Computed values

Within r2SCAN meta-GGA, B6CeCr2 (space group Immm) is found to have a TDDFT absorption depth at 30.4 nm of 35.0 nm, a TDDFT absorption depth at 58.4 nm of 7.7 nm, a R(30.4 nm) from TDDFT of 1.31 % and a R(58.4 nm) from TDDFT of 20.5 %.
Within r2SCAN meta-GGA, SmVO4 (space group Ia-3d) is found to have an average volume per atom of 13.8 Å^3/atom. Measurements on SmVO4 (I41/amd) find a volume of 13.89 Å³/atom (diffraction).
AlCaCu4 (space group Cmmm) was studied in DFT (PBEsol), where its mass per unit volume equals 5.89 g/cm3 and its N(EF) equals 0.50 per eV per atom.
Within r2SCAN meta-GGA, GeO4SrZn (space group I-4) is found to have a highest piezoelectric coupling k² for thickness-longitudinal vibration of 3.4 %, a piezoelectric charge coefficient d33 along the direction of its maximum of 8.0 pC/N, a maximum longitudinal piezoelectric stress coefficient of 0.57 C m⁻², a g33,max of 91.4 mV m/N, a hydrostatic piezoelectric coefficient dh of 0.0 pC/N and a largest shear component of the piezoelectric tensor dij of 19.6 pC/N.
Within DFT (PBEsol), BCMg (space group P63/mmc) is found to have a formation enthalpy of 0.01 eV/atom.
CuLiMgPd (space group F-43m) was studied in r2SCAN meta-GGA, where its average volume per atom equals 14.2 Å^3/atom.
MgO10P2Ti2 (space group P21/c) was studied in r2SCAN+rVV10, where its magnetic moment per atom equals 0.00 μB/atom.
Within DFT (PBE), Ga3Ni2Pt (space group Cmmm) is found to have a magnetic moment per atom of 0.00 μB/atom.